Computed values

Compound	Symmetry	Method	Mean atomic volume [A^3/atom]	observed
UBeN2	P4/mmm	DFT (r2SCAN)	10.4	-
CdGeO3 (cadmium metagermanate)	P21/c	DFT (r2SCAN)	14.8	CdGeO3 (C2/c): volume 13.41 Å³/atom (diffraction)
CoAgF6	P-1	r²SCAN+U	12.8	-
RbPF6 (rubidium hexafluorophosphate)	P63mc	DFT (r2SCAN)	18.6	-
La2C2Sb	C2/m	DFT (r2SCAN)	24.2	-
Ni2CoLuB2	Cmmm	DFT (r2SCAN)	10.6	-
Na2GeO2Te	P21	DFT (r2SCAN)	21.7	-
CdTa2O6 (cadmium metatantalate)	Cmc21	DFT (r2SCAN)	12.4	-
Th5Ir2In4	Pbam	DFT (r2SCAN)	26.4	-
3R-molybdenum sulfide selenide	R3m	r²SCAN+rVV10	19.2	-
Li3SbS4 (lithium thioantimonate)	P-421c	DFT (r2SCAN)	20.5	-
G-type lanthanum disilicate	-	DFT (r2SCAN)	14.3	La2Si2O7 (P-1): volume 13.17 Å³/atom (diffraction)